First-principles data

Crystal	Space group	System	Functional	Remark	Result	observed
Mg2SnSiO6	R3	-	GW (G₀W₀@PBE)	-	computed E_gap 5.47 eV	-
CuO(101̄0) surface	P6₃mc, no. 186	film 8.0 angstroms in thickness	PBEsol	-	average nearest-neighbor distance 1.870 Å; slab thickness d between the centres of the outermost atoms 6.307 Å; separation of the closest pair of atoms 1.817 Å	-
rock-salt PbSe(001) surface	-	film 12.4 angstroms in thickness	PET-MAD-S 1.6 (machine-learned potential)	-	surface energy γ 0.19 J m-2	-
BaSrTe₂	P4/mmm, no. 123	-	PBE	-	maximum zone-centre phonon frequency ω_max of the modelled cell 112.1 cm^-1; energy of mixing ΔE_mix (reference states: BaTe and SrTe, both in space group Fm3̄m) 20.20 meV atom⁻¹	-
MgZnO₂	P3m1, no. 156	N_O (site 7 of 8), dopant: N, 4.17%	PBE+D3	doubtful: the moment doesn't fit the electron count, so bands are partly filled on this k-mesh	computed width of the largest electronic gap close to EF 1.356 eV; computed energy gap between occupied and unoccupied states 0.000 eV	Mg0.5Zn0.5O (alloy): band gap = 4.5 eV (film)
ZrNbN₂	P6̄m2, no. 187	C_N, substituted fraction x = 1/18	PBE	-	DOS near EF (about ±0.4 eV) 0.393 states/eV per atom	-
Ti₂Mo₂CN(100) surface	I4̄m2, no. 119	film 6.3 angstroms in thickness	LDA	-	DOS near EF (about ±0.2 eV) 0.844 states/eV per atom	-
MgSbSe₃	-	two-dimensional crystal	r2SCAN	-	electron affinity (EA) 4.93 eV	-
Nb₅MoN₆	P6̄m2, no. 187	-	PET-MAD-S 1.6 (machine-learned potential)	-	second-order elastic constant C44 162.7 GPa	-
diaspore (HAlO2)	Pnma	(110) surface, 4.1 Å film	PBE+D4	-	computed E_gap 3.96 eV	-
3R-MoSe₂	R3m, no. 160	two-dimensional crystal, 4-layer	LDA	doubtful	valence band maximum below the vacuum level 5.14 eV	-
AgCuSnSe₃	Cm, no. 8	-	PET-MAD-S 1.6 (machine-learned potential)	-	B0 53 GPa	-
In2SbAs	P-4m2	-	SevenNet-l3i5 (machine-learned potential)	-	volume per atom 33.0 A^3/atom	-
rock-salt ScSb(001) surface	Fm3̄m, no. 225	film 5.9 angstroms in thickness	RPBE	doubtful	work function 4.09 eV	-
In₄N₃P	P4̄3m, no. 215	S_P, substituted fraction x = 1/4	r2SCAN	-	length of lattice vector a 5.226 Å; average bond length at the dopant site (4 nearest neighbors) 2.507 Å; per-atom volume change ΔV/V0 0.057 %	-
GeSb₂Se₄	-	two-dimensional crystal	rev-vdW-DF2	doubtful	valence band maximum below the vacuum level 5.01 eV	-
CuPt-ordered Ga₂PAs	-	-	revPBE	-	ΔEf -0.38 eV per atom	-
Ta4NbMoC6	Cm	-	r2SCAN	-	density 12.32 g/cc; average nearest-neighbor distance 2.197 Å; length of lattice vector a 13.74 Å; lattice constant b 3.153 Å; length of lattice vector c 6.295 Å; lattice parameter β (conventional cell) 103.3 °	-
Sr₂SnTiO₆	Fm3̄m, no. 225	-	RPBE	doubtful	reciprocal of the direction-averaged inverse hole effective mass 1.184 mₑ	-
Ba₄As₃	I4̄3d, no. 220	Oᵢ×, periodic cell with 28 atoms	PBEsol	-	DOS near EF (about ±0.4 eV) 0.627 states/eV per atom	-
AgCuO(100) surface	P4₃22, no. 95	film 13.2 angstroms in thickness	LAK	doubtful: the gap is so narrow that the bands may be crossed or inverted	computed E_gap 0.12 eV	-
HfZr₂N₃	P3̄m1, no. 164	Va_N× (next to 3 Hf and 3 Zr), periodic cell with 24 atoms	AM05	-	DOS near EF (about ±0.4 eV) 0.344 states/eV per atom	-
Ca₂N	R3̄m, no. 166	-	PBE	-	volume per atom 23.7 A^3/atom	volume = 24.02 Å³/atom (298 K, diffraction)
D03 FeCo₃	-	-	WC	-	net spin moment 1.97 Bohr magnetons per atom	-